Computed values

1. orthorhombic YTaO₄ (yttrium tantalate) (Cmmm): r2SCAN meta-GGA calculated smallest direct gap 3.263 eV; vs expt.: YTaO4 (C2/c): band gap 5.0 eV (transmittance)
2. monoclinic NiCoRu₂Si₈ (P2/m): SCAN (remark: doubtful: it includes the strain energy of another functional's geometry) heat of formation -0.35 eV per atom
3. rhombohedral CoCdC₂S₆ (R-3): DFT (PBE) density of electronic states g(E) within roughly 0.2 eV on either side of the Fermi level 0.405 states/eV per atom, spin polarization around the Fermi energy 92.62 %, maximum atom-resolved spin moment 0.743 μB
4. tetragonal Zr₂HfSr₃O₉ (P4/mmm): DFT (PBEsol) heat of formation -3.40 eV per atom
5. L10 GaMn: r2SCAN meta-GGA min. optical phonon freq. at Γ (imag. as negative) 182.8 cm^-1
6. FeB-type zirconium monosilicide: DFT (PBEsol) heat of formation -1.03 eV per atom; vs expt.: formation enthalpy -37 kcal/mol (FeB type, 298 K)
7. orthorhombic Pb₃GeSn₂ (Imm2), +4.5% biaxial strain in the (010) plane: DFT (PBEsol) volume 37.7 Å^3/atom
8. monoclinic Ga₂BeO₄ (P2₁/m), +3.6% biaxial strain in the (001) plane: PET-OMat-S+D3(BJ) (machine-learned potential) volume 11.8 Å^3/atom
9. monoclinic ordered Ge₀.₅Sn₂.₅N₄ (Pm): SevenNet-0 (machine-learned potential) min. optical phonon freq. at Γ (imag. as negative) 55.17 cm^-1
10. cubic CrTe₂ (chromium ditelluride) (Pa-3), spins alternating (001) planes: revPBE density of electronic states g(E) within roughly 0.4 eV on either side of the Fermi level 0.609 states/eV per atom, maximum atom-resolved spin moment 2.700 μB
11. Al6N5P (Cm), on the lattice of Ga6N5P: SCAN calculated band gap 0.79 eV
12. TiTa (Cmmm), +3% uniaxial strain along [100]: DFT (PBEsol) largest Ta–ligand distance in the first coordination shell 2.812 Å, mean lateral strain ε_lat -1.211 %
13. rhombohedral ordered InTe₀.₅Se₀.₅ (R3m): PET-MAD-S 1.6+D3(BJ) (machine-learned potential) volume 32.2 Å^3/atom
14. tetragonal Cr₆Y₃Si₂ (I-42m): DFT (PBE) heat of formation -0.02 eV per atom
15. NiPd (C2/m): r2SCAN meta-GGA density of electronic states g(E) within roughly 0.2 eV on either side of the Fermi level 1.103 states/eV per atom, Fermi-surface average of v_F 2.913 10⁵ m/s, spin polarization around the Fermi energy -76.73 %, maximum atom-resolved spin moment 0.932 μB
16. trigonal BiHg₂Br (P3m1): DFT (PBE) density of electronic states g(E) within roughly 0.2 eV on either side of the Fermi level 0.399 states/eV per atom, Fermi-surface average of v_F 6.108 10⁵ m/s
17. HfPtS4 (P2/m): SevenNet-0+D3(BJ) (machine-learned potential) (remark: without LO-TO splitting) highest Γ-point phonon frequency 340 cm^-1
18. orthorhombic CuNi (Cmmm): DFT (PBE) (remark: doubtful: the k-mesh, or the interpolation on it, may be too coarse) density of electronic states g(E) within roughly 0.2 eV on either side of the Fermi level 0.847 states/eV per atom, Fermi-surface average of v_F 3.387 10⁵ m/s
19. Sn2Ge3Te5 (C2/m): rSCAN (remark: doubtful: it includes the strain energy of another functional's geometry) heat of formation -0.09 eV per atom
20. monoclinic AlGaInP₃ (Cm), at 2 GPa: DFT (PBE) volume 22.0 Å^3/atom
21. In4SeS3 (P-3m1), P-3m1 order with 17% unlike pairs: HSE06@PBE calculated band gap 1.38 eV
22. purple plague (AuAl₂) (Fm-3m): PBEsol+SOC density of electronic states g(E) within roughly 0.2 eV on either side of the Fermi level 0.294 states/eV per atom, Fermi-surface average of v_F 10.31 10⁵ m/s
23. wurtzite SiGe (P63mc): revPBE calculated smallest direct gap 0.503 eV
24. trigonal Ge₂V₂Te₅ (P-3m1), P-3m1 order with 0% unlike pairs: DFT (PBEsol) (remark: doubtful) density of electronic states g(E) within roughly 0.4 eV on either side of the Fermi level 0.784 states/eV per atom, spin polarization around the Fermi energy 64.12 %